Computed values

| Compound | Space group | System | Theory | V/N [Å3/atom] | experimental value |
|---|---|---|---|---|---|
| tetragonal PtSnS4 | P-4m2 | under uniaxial strain of +3% in the [001] direction | r2SCAN | 22 | - |
| trigonal TaZrHfS6 | P3m1 | - | r2SCAN+D3(BJ) | 21 | - |
| TiAl3-type Pt3V | - | under biaxial strain of -1.5% in the (100) plane | MEAM (force field) | 14 | unstrained Pt3V (I4/mmm): volume = 14.36 Å³/atom (diffraction) |
| ZrTa3C4 | C2/m | +0.8% uniaxial strain along [100] | r2SCAN | 12 | - |